DFT results

1. scandium sulfide (ScS) (P6₃/mmc): r2SCAN lowest optical phonon at the zone centre (negative if imaginary) 207.9 cm⁻¹
2. orthorhombic LaTaO₄, (010)-plane biaxial strain: -3.6%, cell clamped out of plane: PBEsol lowest optical phonon at the zone centre (negative if imaginary) 77.91 cm⁻¹, mean electronic relative permittivity 5.221, long-wavelength refractive index (mean over directions) 2.285; vs observed: unstrained LaTaO4 (monoclinic P21/c): electronic permittivity 4.63 (ceramic, 300 K, infrared reflectivity fit)
3. calcium magnesium sulfide (CaMgS₂) (P4/mmm): PBEsol lowest optical phonon at the zone centre (negative if imaginary) 113.7 cm⁻¹
4. MgCd₄SSe₄ (Imm2): PET-OMat-S (machine-learned potential) lowest optical phonon at the zone centre (negative if imaginary) 35.89 cm⁻¹
5. Y₃As₂Bi (P-3m1): HSE06 lowest optical phonon at the zone centre (negative if imaginary) 82.97 cm⁻¹
6. spinel Zr₃N₄: r2SCAN lowest optical phonon at the zone centre (negative if imaginary) 77.95 cm⁻¹
7. Rb4TeSe (P4/mmm): HSE06 lowest optical phonon at the zone centre (negative if imaginary) 45.95 cm⁻¹
8. MgPb7SSe7 (P3m1): PET-MAD-S 1.6 (machine-learned potential) (remark: doubtful: the cells may differ in a second way, such as a distortion that only some of them made, so their differences needn't come from the stated change) lowest optical phonon at the zone centre (negative if imaginary) 16.94 cm⁻¹
9. WOBr3 (C2/m): r²SCAN+rVV10 lowest optical phonon at the zone centre (negative if imaginary) 34.57 cm⁻¹
10. lithium cadmium tin sulfide (Li₂CdSnS₄) (I-42m): r2SCAN lowest optical phonon at the zone centre (negative if imaginary) 72.53 cm⁻¹
11. In₅N₄P (R3m), uniaxial [0001] strain of -2.25%, laterally clamped: PBEsol lowest optical phonon at the zone centre (negative if imaginary) 33.37 cm⁻¹
12. Zr-Ta-W-Mo compound ZrTaWMo (Pm): EAM (force field) lowest optical phonon at the zone centre (negative if imaginary) 89.93 cm⁻¹
13. zirconium titanium vanadium sulfide (ZrTiVS₆) (P3m1): r²SCAN+D3(BJ) lowest optical phonon at the zone centre (negative if imaginary) -127.6 cm⁻¹
14. CsAcSe2 (P63/mmc), on the lattice of CsAcS2: r2SCAN lowest optical phonon at the zone centre (negative if imaginary) 33.13 cm⁻¹, mean electronic relative permittivity 4.734, long-wavelength refractive index (mean over directions) 2.176, birefringence (extraordinary less ordinary index) -0.130
15. In₂ZnGeN₄ (Pm): MACE-MPA-0 (machine-learned potential) lowest optical phonon at the zone centre (negative if imaginary) 76.14 cm⁻¹
16. Nb-Ir-Co compound Nb₂IrCo₃ (R-3m), cell parameters taken from Zr₂IrCo₃: PBEsol lowest optical phonon at the zone centre (negative if imaginary) -65.41 cm⁻¹
17. Ag2In2S3Se (C2): PBEsol lowest optical phonon at the zone centre (negative if imaginary) 27.60 cm⁻¹
18. EuAgSn3 (I4mm): PET-OMat-S (machine-learned potential) lowest optical phonon at the zone centre (negative if imaginary) 22.81 cm⁻¹
19. zirconium niobium nitride (ZrNbN₂) (P4/mmm), [110], [001] shear strain component = +1.12%: SevenNet-0 (machine-learned potential) lowest optical phonon at the zone centre (negative if imaginary) -215.8 cm⁻¹
20. tantalum gallium indium carbide (Ta₄GaInC₂) (P-6m2): PET-OMat-S (machine-learned potential) lowest optical phonon at the zone centre (negative if imaginary) 55.41 cm⁻¹
21. lanthanum rhodium indium boride (LaRh₂In₂B) (P4/mmm): r2SCAN lowest optical phonon at the zone centre (negative if imaginary) 81.66 cm⁻¹
22. ZrTiZn (P4/mmm): PBEsol lowest optical phonon at the zone centre (negative if imaginary) 101.5 cm⁻¹
23. Ta-V-W-Cr compound Ta₂V₂WCr (P4mm): r2SCAN lowest optical phonon at the zone centre (negative if imaginary) 13.02 cm⁻¹
24. HfSSe (P3m1), at p = 1.5 GPa: r²SCAN+D3(BJ) lowest optical phonon at the zone centre (negative if imaginary) 23.03 cm⁻¹